[r2SCAN+U] Ti3Pb4TeO13 (R3m, no. 160): atomic volume = 13 Å³ per atom
[r2SCAN+rVV10] cadmoindite (In2CdS4): atomic volume = 23 Å³ per atom [measured: volume 22.48 Å³/atom (diffraction)]
[r2SCAN+U] TiTaSbO6 (P-1): particle elongation (Gibbs–Wulff construction) = 1.08, Wulff shape flatness = 1.57, percentage of total facet area from the dominant form in the equilibrium morphology = 35 %, mean surface energy of the equilibrium morphology = 0.74 J/m², formation energy E_f of 5 nm NPs = -2.697 eV/atom, particle sphericity from the Wulff construction = 0.88
[r2SCAN] V2Ti2C3 (R-3m, no. 166), neutral C vacancy (Vac_{C}): vacancy-induced change in total magnetic moment = 0.00 Bohr magnetons
[r2SCAN] NbCaO3 (Pnma, no. 62), interstitial H atom (H_{i}): binding energy of a single interstitial H atom = -0.58 eV, relaxation volume Ω_rel of an interstitial hydrogen atom = -0.8 Å^3, change in total magnetic moment of the cell on adding one H atom = 1.18 Bohr magnetons
[DD-r2SCANH with spin-orbit coupling] CuAu-type In0.5Ga0.5P: calculated E_g = 1.9 eV [measured: In0.5Ga0.5P (alloy, F-43m): band gap 1.9 eV (298 K, direct, random alloy (disordered Ga/In))]
[r2SCAN] VZr5Ba24O36 (P-1, no. 2) (remark: the magnetic order is undecided): maximum magnetic moment on an individual atom = 0.77 Bohr magnetons, J_s = 0.01 T, FM stabilisation energy against the most favourable competing order = 0.0 meV per magnetic atom
[r2SCAN] AlY2H2(112) (I4/mmm, no. 139): vacuum work function = 2.8 eV
[HSE06, as a correction to r2SCAN] zircon ThGeO4(100), atoms: as cut, against: GaAs: HSE06 ionisation potential (IP) = 8.68 eV, EA (HSE06) = 2.84 eV
[HSE06] AlLa4LiO8 (Cmmm, no. 65): calculated minimum direct energy gap = 3.89 eV
[r2SCAN+rVV10] Ho2BaO4 (Pnma, no. 62): bulk modulus K = 134 GPa
[r2SCAN] Bi2MnY6(11-20) (P-62m, no. 189): DFT-r2SCAN adsorption energy of atomic hydrogen = -1.07 eV, *CH3 adsorption energy ΔE from r2SCAN = -0.24 eV, r²SCAN adsorption energy difference ΔE_H − ΔE_CH3 = -0.83 eV
[r2SCAN] InHgCuTe3 (I-42d, no. 122): ΔH_f = -0.3 eV/atom
[r2SCAN] Ba8Ta7MoO16N8 (P4mm): calculated density = 8.25 g/cm3, energy relative to competing phases = 51 meV atom⁻¹, E_coh = 6.58 eV/atom
[G0W0@r2SCAN (with r2SCAN's spin-orbit coupling added)] KAsClF3 (Pbca): calculated direct QP gap (G₀W₀+SOC) = 8.00 eV, calculated direct QP gap minus fundamental QP gap (G_0W_0, SOC included) = 0.03 eV
[r2SCAN] Pt3Ge (I4/mcm, no. 140): particle elongation (Gibbs–Wulff construction) = 1.08, Wulff shape flatness = 1, percentage of total facet area from the dominant form in the equilibrium morphology = 48.6 %, mean surface energy of the equilibrium morphology = 1.42 J/m², formation energy E_f of 5 nm NPs = -0.137 eV/atom, particle sphericity from the Wulff construction = 0.95